First-principles data

In experiments on PNO (alloy, I-42d), the formation enthalpy is -371.7 kJ/mol (298 K, high-temperature solution calorimetry in sodium molybdate melt).
Task: estimate the DFT-r2SCAN result for PNO [P-4, No. 81].
Answer: enthalpy of formation -1.25 eV atom⁻¹

Task: estimate the DFT-HSE06 result for CaPt2B2C [I4/mmm, No. 139] (remark: doubtful: it includes the strain energy of another functional's geometry).
Answer: enthalpy of formation -0.57 eV atom⁻¹

Task: estimate the DFT-PBEsol result for CdNi2Ga [P4/mmm, No. 123].
Answer: enthalpy of formation -0.24 eV atom⁻¹

Task: estimate the optB88-vdW result for WTi3N4 [Pmm2, No. 25] (remark: doubtful: it includes the strain energy of another functional's geometry).
Answer: enthalpy of formation -1.45 eV atom⁻¹